Compound & Space group & System & observed & Theory & Volume per atom [Å³/atom] \\
\hline
FeCo$_{2}$AlC & P4/mmm & - & - & r²SCAN & 10.5 \\
Ta$_{2}$TiN$_{3}$ & P6$_{3}$/mmc & - & - & GGA-PBEsol & 10.3 \\
Ge$_{9}$Si & R3m & - & - & GGA-PBEsol & 22.5 \\
TiTa2V3N6 & P3m1 & - & - & HSE & 9.3 \\
Sc2Se2Te & Immm & at 4 GPa & - & GGA-PBEsol & 23.7 \\
Cd$_{5}$Sn$_{3}$Se$_{8}$ & R-3m & +1.5% (0001) biaxial strain & - & HSE & 24.9 \\
Hf$_{2}$S$_{3}$Te & Pm & - & - & HSE06+D3(BJ) & 23.4 \\
ZrAl3-type Pd3In & I4/mmm & - & - & OFR2 & 15.7 \\
K$_{4}$IBrCl$_{2}$F$_{4}$ & Amm2 & -4.5% (001) biaxial strain & - & r²SCAN & 23.5 \\
Mg$_{3}$CdSe$_{2}$Te$_{2}$ & R3m & - & - & r²SCAN+SOC & 30.5 \\
Y$_{2}$MgAl & P4/mmm & - & - & GGA-PBEsol & 24.5 \\
SiO$_{2}$ & R32 & - & SiO2 (P3221): volume = 12.58 Å³/atom (298 K, diffraction) & non-SCC DFTB (tight binding) & 15.1 \\
Ga2AlP2As & P-3m1 & - & - & r²SCAN & 17.3 \\
RbBeSb & P-6m2 & - & - & PET-OMAD-S (machine-learned potential) & 28.7 \\
SrCaPt$_{2}$Ga & Imm2 & - & - & HSEsol & 21.9 \\
Ga5AlN4As2 & P3m1 & - & - & GGA-PBEsol & 14.5 \\
γ-Mg$_{2}$GeO$_{4}$ & - & +1% (001) biaxial strain & unstrained Mg2GeO4 (Fd-3m): volume = 10.01 Å³/atom (diffraction) & GGA-PBEsol & 10.2 \\
Ga$_{3}$AlAsSbP$_{2}$ & Pmm2 & - & - & PET-MAD-S 1.6 (machine-learned potential) & 22.9 \\
ScGe$_{2}$SbSe$_{5}$ & P3m1 & - & - & rVV10 & 26.0 \\
AlBiO$_{4}$ & Cmcm & - & - & HSE & 12.0 \\
ZrMoS$_{3}$Te & P3m1 & at p = 4 GPa & - & r²SCAN+D3(BJ) & 19.8 \\
BeCd4SSe4 & Imm2 & - & - & r²SCAN & 25.5 \\
NaMg4SbBi2 & P4/mmm & - & - & GGA-PBEsol & 29.7 \\
Al$_{2}$PAs & R3m & +1.5% (0001) biaxial strain & - & GFN1-xTB (tight binding) & 21.9 \\
wolframite-type MgMoO$_{4}$ & - & - & MgMoO4 (C2/m): volume = 13.23 Å³/atom (293 K, diffraction) & BLYP & 11.7 \\
Ba2LaNbO6 & I4/m & +0.8% uniaxial strain along [100] & unstrained Ba2LaNbO6 (C2/m): volume = 16.10 Å³/atom (diffraction) & HSE & 16.1 \\
Y$_{3}$GaN & Pm-3m & uniaxially strained by -0.8% along [001] & - & r²SCAN & 21.1 \\
Sc$_{2}$Ga$_{2}$AlN$_{5}$ & R3m & - & - & GGA-PBEsol & 9.9 \\
SnSi$_{3}$ & C2/m & - & - & GFN1-xTB (tight binding) & 24.0 \\
LaSc$_{2}$Ga$_{3}$ & P4/mmm & - & - & r²SCAN & 21.1 \\
Ti$_{3}$Pd$_{5}$ & P4/mmm & +3% (001) biaxial strain & - & HISS & 15.7 \\
TaRu$_{5}$Si$_{4}$ & P4/mmm & -0.75% (110) biaxial strain & - & GAM & 12.7 \\